| Crystal | Space group | Case | Theory | Result |
|---|---|---|---|---|
| MnRhGe | Pnma | (201) face | r2SCAN | work function 4.39 eV |
| ordered LiTe<sub>0.5</sub>S<sub>1.5</sub> | P2<sub>1</sub>/c | - | r2SCAN+rVV10 | shear modulus 22 GPa; Young's modulus 52 GPa |
| Sr<sub>2</sub>GeO<sub>4</sub> | P2<sub>1</sub>/c | - | derived from a search for surface states (r2SCAN) | share of the crystal's semilocal gap that the face keeps 88 % |
| Pd<sub>8</sub>Ga<sub>2</sub>Te | C2/m | (20-1) face | r2SCAN | surface energy 1.11 J/m² |
| Be<sub>35</sub>TcO<sub>36</sub> | Cm | - | r2SCAN | formation energy -2.84 eV per atom |
| TiAl<sub>8</sub>C<sub>7</sub> | R-3m | - | r2SCAN | volume 11.3 Å³ per atom |
| KNa₂GdBr₆ | R3 | - | an estimate of Ce³⁺'s light (PBEsol ΔSCF and a learned potential's force constants, scaled to measurement) | estimated energy of Ce³⁺'s 5d-4f emission 3.52 eV |
| HfMoMn | Imma | - | r2SCAN | density 11.06 g/cm³; energy above competing phases 44 meV/atom; cohesive energy 5.21 eV/atom; states at Fermi level 0.61 per eV per atom |